Calculations on a (001) slab of RuPd2NiGe2 (P-4m2) (6.4 Å film) with LDA yield a calculated band gap E_g of 0.00 eV.
With PBE+D3, we obtain for a (110) slab of rock-salt NaCl (Fm-3m) (9.9 Å film) a calculated direct band gap of 4.240 eV. As measured, bulk NaCl (Fm-3m) has a band gap of 8.5 eV.
Calculations on a (001) slab of Ni2GeSi (P21) (9.1 Å film) with LDA yield an average nearest-neighbor distance of 2.272 angstrom, a vertical distance between the film's topmost and bottommost nuclei of 8.429 angstrom and a minimum atomic pair distance r_min of 2.172 angstrom.
With PBEsol, we obtain for a (11-20) slab of InGaPSb (P3m1) (8.4 Å film) a calculated direct band gap of 1.226 eV.